First-principles data

crystal	space group	case	functional	remark	result	experiment
tetragonal TlGaTe2	I4/mcm, No. 140	-	LDA	doubtful: it includes the strain energy of another functional's geometry	heat of formation -0.02 eV atom⁻¹	-
rhombohedral Ba2BiTaO6	R-3, No. 148	+1% (0001) biaxial strain	HSE06@PBE	-	calculated minimum direct energy gap 3.659 eV	Ba2BiTaO6 (R-3): band gap 3.2 eV (film, 40 nm, optical absorption)